trigonal YOF by GW (G0W0@PBEsol) => calculated bandgap energy 7.22 eV; vs lab value: band gap 7.2 eV (powder)
Li2Cu2NCl [Immm], (010) in-plane biaxial strain of +1.5%, no out-of-plane cell relaxation by PBE0 => calculated E_g^dir 3.466 eV